## HfZrNb2O8 (space group I-42m)
RPBE results
remark: doubtful
D(E) averaged from about 0.4 eV below to about 0.4 eV above EF: 0.519 states/eV per atom

## zinc blende Si0.5Ge0.5 (1 1 0) surface, slab thickness 5.9 Å, H-passivated
DFT (LDA) results
EA: 3.20 eV

## SnGe10Si (space group Pm), point defect V_Ge^{0} (site 10 of 10), 24 atoms/cell
DFT (LDA) results
average outward relaxation of the first-neighbor shell around the defect: -0.460 Å
maximum change in position of a host atom: 1.972 Å

## beta-SiC, point defect Ga_Si, 1 out of 16
DFT (PBE) results
remark: doubtful
M_tot per cell: 0.272 μB
largest atomic spin magnetic moment: 0.012 μB

## ordered Sn0.5Ge0.5 (space group P63mc)
r²SCAN+D3(BJ) results
remark: doubtful: it includes the strain energy of another functional's geometry
formation energy per atom: 0.04 eV atom⁻¹

## rock salt NbC (0 0 1) surface, t_film = 13.5 Å
DFT (PBEsol) results
work function: 3.91 eV
measured: NbC (Fm-3m): work function = 4.02 eV (298 K)

## wurtzite CdTe (space group P63mc)
WC results
calculated VBM–CBM gap: 0.68 eV
measured: CdTe (P63mc): band gap = 1.47 eV (film, UV-Vis absorption)

## Pt3Pd2 (space group C2/m), Li substituting for Pd, 1 in 12
r²SCAN+rVV10 results
remark: doubtful: it includes the strain energy of another functional's geometry
substitutional energy: -1.37 eV

## PbI2 (space group P63mc)
PET-MAD-S 1.6+D3(BJ) (machine-learned potential) results
atomic volume: 42.7 Å3/atom
measured: PbI2 (R-3m): volume = 41.84 Å³/atom (diffraction)

## YGe2SbTe5 (space group P3m1), neutral Te vacancy (next to 6 Ge), 36-atom cell, from the pure elements
DFT (LDA) results
remark: doubtful: it includes the strain energy of another functional's geometry
E_form: 2.86 eV

## ordered Si1.5Ge1.5N4 (space group C2)
DFT (PBE) results
atomic volume: 10.6 Å3/atom

## HfSSe, nanosheet
DFT (PBEsol) results
EA: 5.11 eV

## PbZnPF (1 0 0) surface (space group P4/nmm), t_film = 7.9 Å
DFT (PBEsol) results
calculated direct band gap: 1.244 eV

## TaWCo4 (space group P-6m2), point defect Fe_Co (site 3 of 3), 4.17% Fe doping
DFT (PBEsol) results
D(E) averaged from about 0.4 eV below to about 0.4 eV above EF: 1.426 states/eV per atom
spin polarization P close to the Fermi level: -0.95 %
M_tot per cell: 3.188 μB
largest atomic spin magnetic moment: 1.227 μB

## Ta4Fe4Bi3Sb (space group P-43m)
MACE-MPA-0 (machine-learned potential) results
formation energy per atom: 0.16 eV atom⁻¹

## CrSBr (space group Pmmn), nanosheet, layer count 2
PBE+rVV10L+U results
magnetization M: 1.00 μB/atom